PET-MAD-S 1.6 (machine-learned potential) run on rubidium lithium zinc sulfide RbLiZnS2 in C2/c, #15, (100) biaxial strain, ε = +4.5% finished: V/N = 23.3 Å3/atom
r2SCAN run on ZrTiNi in P4/nmm, on the lattice of ZrTiPd finished: average distance from each atom to its closest neighbor = 2.734 Å, average distance from the Ni site to its 13 nearest neighbors = 2.937 Å
PET-MAD-S 1.6 (machine-learned potential) run on Al5N2P3 in R3m, #160 finished: V/N = 16.1 Å3/atom
r2SCAN run on CuAl5 in P-3m1 finished: density = 3.635 g cm⁻³, average distance from each atom to its closest neighbor = 2.693 Å, lattice constant a = 2.809 Å, c lattice constant = 13.26 Å, average distance from the Cu site to its 6 nearest neighbors = 2.576 Å
r2SCAN0 run on zinc-blende AlP, (111) biaxial strain, ε = -3% finished: calculated band gap Eg = 2.86 eV [expt.: unstrained AlP (F-43m): band gap 2.45 eV (300 K, indirect absorption edge)]
PET-OMat-S (machine-learned potential) run on calcium magnesium sulfide CaMgS2 in Cmcm, #63 finished: energy per atom referenced to the R-3m structure = 55.96 meV atom⁻¹
rVV10 run on Sn2Te2Se in C2/m, #12 finished: N(E) within ~0.4 eV of EF = 0.540 states/eV per atom
PET-OMAD-S (machine-learned potential) run on BaAl2H2 in P-3m1 finished: lowest zone-centre optic mode frequency (negative when imaginary) = 129.5 cm^-1
PBEsol run on InGa4P2As3 in R3m, #160, (0001) biaxial strain, ε = +1.2% finished: V/N = 23.1 Å3/atom
LDA run on Na2InSbIBr5 in P1, #1 (remark: doubtful: it includes the strain energy of another functional's geometry) finished: E_f = -1.17 eV/atom
PBEsol+D3(BJ) run on Ba3Cu2O5 in Immm (remark: doubtful: it includes the strain energy of another functional's geometry) finished: E_f = -1.98 eV/atom
r2SCAN run on scandium aluminum germanide ScAlGe in Cmcm, #63 finished: EPC constant λ = 0.334, mean free path of electrons at 300 K = 11.11 nm
PBEsol run on barium copper nickel germanide Ba2CuNiGe6 in Amm2, #38 finished: lowest zone-centre optic mode frequency (negative when imaginary) = 81.27 cm^-1
r2SCAN run on BaSnO3 in Pnma finished: mean high-frequency relative permittivity = 3.432, long-wavelength index of refraction (isotropic average) = 1.853 [expt.: BaSnO3 (cubic perovskite, Pm-3m): electronic permittivity 3.39 (single crystal, melt-grown, ellipsometry), refractive index 2.09 (single crystal, at 600 nm)]
r2SCAN run on In3GaSbAs3 in Amm2, #38, (100) biaxial strain, ε = +3.6% (remark: without LO-TO splitting) finished: ω_max(Γ) = 209 cm^-1
PBEsol run on Cu4SiP in R-3m, #166 finished: lowest zone-centre optic mode frequency (negative when imaginary) = 79.52 cm^-1, ρab (phonon-limited, 300 K) = 6.489 micro-ohm cm, phonon contribution to the c-axis resistivity at 300 K = 7.510 micro-ohm cm, EPC constant λ = 0.331, mean free path of electrons at 300 K = 11.76 nm
PET-MAD-S 1.6 (machine-learned potential) run on GaAl3N4 in P-43m finished: V/N = 10.7 Å3/atom
PBEsol run on CaPtIn2 in Cmcm finished: V/N = 22.2 Å3/atom
r2SCAN run on cesium rubidium potassium sulfide CsRbK2S2 in P4mm, #99 finished: lowest zone-centre optic mode frequency (negative when imaginary) = 39.97 cm^-1
r2SCAN run on potassium lead antimonide KPbSb in P6_3mc, #186 finished: directional harmonic mean hole mass ⟨1/mh*⟩⁻¹ = 0.324 m_0
r2SCAN+rVV10 run on Nb3Ni in Pm-3n finished: calculated band gap Eg = 0.00 eV
HISS run on orthorhombic SnS in Pnma, #62, (001) biaxial strain, ε = -1.5% (remark: without LO-TO splitting) finished: ω_max(Γ) = 312 cm^-1
PBEsol run on SnSiC in P-3m1, #164, +3% axial strain in the [1-100] direction (remark: without LO-TO splitting) finished: ω_max(Γ) = 830 cm^-1
r2SCAN run on B4PAs2Sb in Pmm2, #25, (100) biaxial strain, ε = +1% finished: E_strained − E_unstrained = 3.005 meV atom⁻¹, half-trace of the in-plane stress tensor (compression negative) = 3.426 GPa